DFT results

HfMoN2 in P-6m2, -1% biaxial strain in the (0001) plane by GGA-PBE => volume 10.8 Å³/atom
GdNi<sub>5</sub> in P6/mmm, +3% uniaxial deformation along [11-20] by GGA-PBEsol => volume 13.3 Å³/atom; vs experiment: unstrained GdNi5 (P6/mmm): volume 13.76 Å³/atom (diffraction)
ordered ZnS<sub>0.5</sub>Te<sub>0.5</sub> in P6<sub>3</sub>mc by Stillinger-Weber (force field) => lowest optical phonon at the zone centre (negative if imaginary) 48.08 cm⁻¹
monoclinic CoSeO4F in C2/c by PBE+U => net moment 0.00 μB/atom
ZrVS<sub>4</sub> in Pc, FM by B3LYP => net moment 0.17 μB/atom
B1 scandium monosulfide by r²SCAN => volume 17.8 Å³/atom; vs experiment: volume 17.23 Å³/atom (diffraction)
La<sub>2</sub>YLuO<sub>6</sub> in P3m1, under biaxial strain of -1% in the (0001) plane by GGA-PBEsol => lattice constant a 3.724 Å, lattice constant c 11.83 Å, density 7.457 g/cm³, mean distance to the nearest neighbour 2.302 Å, shortest distance from Lu to its first shell of neighbours 2.179 Å, longest distance from Lu to its first shell of neighbours 2.203 Å
GaAl<sub>2</sub>Sb<sub>3</sub> in P3m1 by GGA-PBEsol => calculated band gap 0.51 eV
Ag5NiSn2 in Pm, +3.6% biaxial strain in the (100) plane, other dimensions held by GGA-PBEsol => calculated band gap 0.00 eV
Ti<sub>2</sub>TaCo<sub>3</sub> in P4/mmm by SevenNet-l3i5 (machine-learned potential) => volume 13.5 Å³/atom
In7AlP7As in Pm by r²SCAN => mean electron mass 0.09 m_e
In4GaAsSb4 in R3m by GGA-PBE => density of states within about 0.2 eV of the Fermi level 0.042 states/eV per atom
Ta<sub>2</sub>W<sub>3</sub>CN<sub>4</sub> in P-6m2, under biaxial strain of +2% in the (11-20) plane by r²SCAN => lattice constant a 2.955 Å, lattice constant c 14.67 Å, density 14.92 g/cm³, mean distance to the nearest neighbour 2.197 Å, shortest distance from Ta to its first shell of neighbours 2.225 Å, longest distance from Ta to its first shell of neighbours 2.368 Å
ScBiMn<sub>2</sub>O<sub>6</sub> in R3, +2.4% uniaxial deformation along [0001] by GGA-PBEsol => net moment 0.80 μB/atom
CrFeZnTl in P4mm by SevenNet-0 (machine-learned potential) (remark: not the ground state) => elastic constant C44 14.91 GPa, Poisson's ratio (Hill average) 0.423
Sc<sub>4</sub>COCl<sub>4</sub>, nanosheet by GGA-PBE => work function 4.30 eV
BaCaHfZrO<sub>6</sub> in F-43m, fixed SrCaHfZrO<sub>6</sub> cell by r²SCAN => mean electron mass 0.51 m_e
ZrMoTe<sub>4</sub> in P-6m2 by rev-vdW-DF2 => density 7.009 g/cm³, mean distance to the nearest neighbour 2.824 Å, lattice constant a 3.697 Å, lattice constant c 13.96 Å, mean distance from the Zr site to its 6 nearest neighbours 2.883 Å
B-niobium(V) oxide, +1.6% uniaxial deformation along [010] by GGA-PBEsol => lattice constant a 12.74 Å, lattice constant b 4.965 Å, lattice constant c 5.522 Å, density 5.215 g/cm³, mean distance to the nearest neighbour 1.861 Å, shortest distance from O to its first shell of neighbours 1.802 Å; vs experiment: Nb2O5 (C2/c): a = 12.73 Å (crystal structure determination, on the paper's own axes); unstrained Nb2O5 (B, C2/c): density 5.29 g/cm³ (X-ray)
BaZrS2 in R-3m, +2.25% uniaxial strain along [1-100] by GGA-PBE => mean transverse strain -0.732 %
Sn<sub>5</sub>MgO<sub>6</sub> in P4mm, under biaxial strain of +1.5% in the (001) plane by rev-vdW-DF2 => hole mass (harmonic mean over directions) 1.456 m_e, energy relative to the unstrained cell 3.800 meV/atom, mean in-plane stress, positive in tension 2.349 GPa
Mg<sub>4</sub>ScNbO<sub>8</sub> in I-4 by GGA-PBE => volume 13.8 Å³/atom
AlCNi<sub>3</sub> in Pm-3m, +4.5% axial strain along [110] at fixed cross-section by GGA-PBEsol => mean distance to the nearest neighbour 2.038 Å, shortest distance from C to its first shell of neighbours 1.867 Å, longest distance from C to its first shell of neighbours 1.909 Å
FeCoB in Amm2, +3% uniaxial deformation along [100] by LAK (remark: doubtful) => volume 9.5 Å³/atom
ScAl3N4 in P3m1 by GGA-PBEsol => mean electron mass 0.92 m_e
Ga<sub>3</sub>AlN<sub>3</sub>P in Cm by PET-MAD-S 1.6 (machine-learned potential) => bulk modulus 152 GPa
Sr<sub>3</sub>MgPtO<sub>6</sub> in R-3c, -2.4% uniaxial deformation along [1-100] by HSE06@PBE => calculated band gap 4.28 eV
monoclinic sodium hydroxide in P2<sub>1</sub>/m, under biaxial strain of +1% in the (001) plane by GGA-PBEsol (remark: without LO-TO splitting) => top optical phonon 3673 cm-1
Ru<sub>3</sub>Ni in Pmmm by PW91 => calculated band gap 0.00 eV
MnPt<sub>2</sub>CoB<sub>2</sub> in Cm, under biaxial strain of +3.6% in the (001) plane by GGA-PBEsol => longest distance from B to its first shell of neighbours 1.966 Å, strain normal to the (001) plane -4.298 %
carbon dioxide (CO<sub>2</sub>) in P3<sub>2</sub>21, 7.5 GPa by GLLB-SC => hole mass (harmonic mean over directions) 1.731 m_e
hexagonal Cs2TiPCl in P-6m2 by r²SCAN => volume 37.3 Å³/atom